C40 CrSi2 in P6222, +2% uniaxial strain along [11-20]; r2SCAN meta-GGA; energy relative to the unstrained cell: 5.758 meV/atom; uniaxial stress, positive in tension: 7.798 GPa
trigonal Ir2Ni in P-3m1, #164, -1.5% biaxial strain in the (11-20) plane; HSE06 hybrid DFT; volume: 13 Å³/atom
hollandite titania in I4/m, #87; MVS; calculated band gap: 3.1 eV [expt.: TiO2 (anatase, I41/amd): band gap = 3.3 eV (approximate value)]
BiAsSe in Pnma; LDA (VWN); density of states within about 0.4 eV of the Fermi level: 0.121 states/eV per atom
cubic BeHg3S4 in P-43m, #215, +1.2% biaxial strain in the (001) plane; DFT (PBEsol); calculated smallest direct gap: 0.562 eV
tetragonal ordered SrZn1.5Cd2.5 in P-4m2, #115; LAK; density of states within about 0.2 eV of the Fermi level: 0.493 states/eV per atom
Pu in Fddd; LDA+SOC (remark: doubtful: it relaxed to a cell whose proportions differ from the given one's by over 8%); volume: 17 Å³/atom [expt.: Pu (P21/m): volume = 20.04 Å³/atom (diffraction)]
SnSi3O8 in Immm, -0.75% uniaxial strain along [100]; HSE06@PBE; calculated smallest direct gap: 5.788 eV